Simulation summary

formula	symmetry	lab value	method	remark	incompressibility [GPa]
CuIn5S4Se4	P-42m	-	GGA-PBEsol	-	34
tetragonal LaO4V	No. 88	LaO4V (P21/c): bulk modulus 106 GPa (equation of state)	r²SCAN	-	135
tetragonal AgFe2Ti3	No. 123	-	GGA-PBEsol	-	163
hexagonal CHf2Sb	No. 194	-	HSE	-	156
Sr2InBi5	I4/mmm	-	r²SCAN	-	42
tetragonal Ag2Mg2Sr	No. 139	-	PET-OMat-S (machine-learned potential)	-	37
monoclinic Pb5Se7	No. 12	-	PET-OMat-S (machine-learned potential)	-	30
tetragonal Al4Co3Pt	No. 123	-	GGA-PBEsol	-	197
monoclinic CrN4NbTi2	No. 12	-	MACE-MPA-0 (machine-learned potential)	-	231
orthorhombic Cu2HgSe2SiTe2	No. 40	-	PET-MAD-S 1.6 (machine-learned potential)	-	56
tetragonal Mo4Ru3	No. 139	-	HSE	doubtful: the cell is unstable against strain in DFT	280
orthorhombic Co4Ge4Zr3	No. 71	-	PET-OMat-S (machine-learned potential)	-	158
tetragonal Al3PtRu2	No. 123	-	r²SCAN	-	218
MgFe6As4	P-6m2	-	PET-OMat-S (machine-learned potential)	-	162
hexagonal SnZr2	No. 194	-	GGA-PBEsol	-	117
hexagonal Se4W3	No. 176	-	PET-OMat-S (machine-learned potential)	-	66